Computed values

CoCuO₂ (#131) was studied in r2SCAN+U, where its cell volume per atom equals 11.3 Å³/atom. In experiments on CoCuO2 (R-3m), the volume is 10.05 Å³/atom (diffraction). Within r2SCAN+U+rVV10, F₇SiV (#11) is found to have a cell volume per atom of 12.0 Å³/atom. Al₂BaO₅Pd (#5) was studied in r²SCAN, where its cell volume per atom equals 14.5 Å³/atom. BaC₂W (#1) was studied in r2SCAN+rVV10, where its cell volume per atom equals 19.1 Å³/atom. Within r2SCAN+rVV10, MoO₆SbSc (#4) is found to have a cell volume per atom of 11.5 Å³/atom. AuGeSe₃ (#6) was studied in r2SCAN+rVV10, where its cell volume per atom equals 26.4 Å³/atom. Within r2SCAN+rVV10, InO₂Rb (#122) is found to have a cell volume per atom of 18.8 Å³/atom. Within r²SCAN, tellurite (tellurium dioxide) is found to have a cell volume per atom of 15.9 Å³/atom. In the lab, it shows a volume of 15.36 Å³/atom (diffraction). Zn2O(CN2) (P-4m2) was studied in r2SCAN+rVV10, where its cell volume per atom equals 12.3 Å³/atom. Within r2SCAN+rVV10, IrSiTe (P21/c) (no spin) is found to have a cell volume per atom of 19.3 Å³/atom. Within r²SCAN, LiCa6Ni5N6 (P2/m) is found to have a cell volume per atom of 14.8 Å³/atom. WO₂ (tungsten dioxide) (#136) was studied in r2SCAN+U, where its cell volume per atom equals 11.7 Å³/atom. When WO2 (P21/c) is measured, the volume is 11.09 Å³/atom (diffraction). KCo2N2 (I4/mcm) was studied in GGA-PBEsol, where its cell volume per atom equals 16.7 Å³/atom. Within r2SCAN+U, O₅Ru₂V (#6) is found to have a cell volume per atom of 11.2 Å³/atom. SrHfS4 (P42/mmc) was studied in r2SCAN+rVV10, where its cell volume per atom equals 21.3 Å³/atom. Within r²SCAN, Sr3BiO5 (P1) is found to have a cell volume per atom of 18.2 Å³/atom. Within r²SCAN, K4FeTe3 (P213) is found to have a cell volume per atom of 38.8 Å³/atom. Ca₂In (#166) (no spin) was studied in r²SCAN, where its cell volume per atom equals 33.3 Å³/atom. In the lab, Ca2In (Pnma) shows a volume of 32.53 Å³/atom (diffraction). Ge₂S₆Te (#3) was studied in r2SCAN+rVV10, where its cell volume per atom equals 25.6 Å³/atom. Within r2SCAN+U, Cu₃La₄MoO₁₂ (#11) is found to have a cell volume per atom of 14.9 Å³/atom. In the lab, Cu3La4MoO12 (Pm) shows a volume of 14.90 Å³/atom (153 K, diffraction). MgTa2N4 (P63mc) was studied in r²SCAN, where its cell volume per atom equals 12.0 Å³/atom. Within r²SCAN, In4AlP5 (I-4) is found to have a cell volume per atom of 24.6 Å³/atom. CoFeMn₄N₄ (#65) was studied in r²SCAN, where its cell volume per atom equals 10.2 Å³/atom. Within r²SCAN, IrSnZr₂ (#12) is found to have a cell volume per atom of 21.2 Å³/atom. Within r2SCAN+rVV10, Cu₃FS (#159) is found to have a cell volume per atom of 13.9 Å³/atom. B₂CoNi₂ (#58) was studied in r²SCAN, where its cell volume per atom equals 8.3 Å³/atom. Within r2SCAN+rVV10, AlBF₄S (#42) is found to have a cell volume per atom of 14.4 Å³/atom. Within HSE, AgLi₄O₃ (#47) is found to have a cell volume per atom of 9.8 Å³/atom. Within r²SCAN, C₂Fe₂Nb (#164) is found to have a cell volume per atom of 10.1 Å³/atom. Cu₆In (#156) was studied in r²SCAN, where its cell volume per atom equals 12.9 Å³/atom. Within r²SCAN, GeH₂Si (#198) is found to have a cell volume per atom of 15.8 Å³/atom. Within r2SCAN+rVV10, AlAs₂Cu₃ (#8) (no spin) is found to have a cell volume per atom of 16.9 Å³/atom.